Co4Al3Si [R3] by PET-OMat-S (machine-learned potential) → Hill-averaged shear modulus GH 83.82 GPa, Young's modulus (Voigt–Reuss–Hill average) 216.3 GPa, single-crystal elastic constant C11 278.9 GPa, single-crystal elastic constant C12 112.7 GPa, single-crystal elastic constant C13 114.7 GPa, single-crystal elastic constant C33 304.5 GPa
C18H14O2S2 [P-1], at 1 GPa by r2SCAN+D3(BJ) → a-axis length 3.689 Å, b lattice parameter 9.680 Å, c lattice constant 10.39 Å, ρ_calc 1.577 g cm⁻³, mean nearest-neighbour (NN) spacing 1.165 Å, shortest bond length from S to its first coordination sphere 1.722 Å
Y3RuSn3Ge2 [P-62m, #189] by r2SCAN+rVV10 → cell volume per atom 22.1 Å³ per atom
CaCuZnGe2 [I-4m2, #119] by optB88-vdW → heat of formation -0.40 eV atom⁻¹
La2PtNi3 [R-3m], on the lattice of Ca2PtNi3 by r2SCAN+rVV10 → DOS near EF (about ±0.2 eV) 0.542 states/eV per atom
Sn3CuNi2 [R-3c] by DFT-r2SCAN → DOS near EF (about ±0.4 eV) 0.452 states/eV per atom, Hill-averaged shear modulus GH 48.70 GPa, Young's modulus (Voigt–Reuss–Hill average) 128.0 GPa, single-crystal elastic constant C11 161.3 GPa, single-crystal elastic constant C12 98.33 GPa, single-crystal elastic constant C13 84.86 GPa
Co3Si2 [R-3m, #166], cell parameters taken from Co3Ge2 by DFT-PBEsol → calculated bandgap 0.00 eV
CsNa2As [Fm-3m, #225] by DFT (LDA) (remark: without LO-TO splitting) → highest optical phonon frequency at Γ 147 cm-1
HoTlSe2 [R-3m, #166] by DFT-PBEsol → a-axis length 4.120 Å, c lattice constant 22.46 Å, ρ_calc 7.956 g cm⁻³, mean nearest-neighbour (NN) spacing 2.940 Å; vs observed: a = 4.17, c = 23.16 Å (α-NaFeO2 type); HoTlSe2 (monoclinic): density = 7.4 g/cm³ (X-ray)
MgCu2-type YbPt2 by DFT-PBEsol → cell volume per atom 17.7 Å³ per atom; vs observed: volume = 17.90 Å³/atom (diffraction)
RuCo3GeSi3 [R3, #146], biaxial ε∥ = -1%, (0001) plane by PET-OMat-S (machine-learned potential) → energy relative to the unstrained structure 2.614 meV/atom, mean biaxial stress (tension positive) -3.563 GPa
Sr4MgS5 [I4/mmm] by PET-OMat-S (machine-learned potential) (remark: without LO-TO splitting) → highest optical phonon frequency at Γ 339 cm-1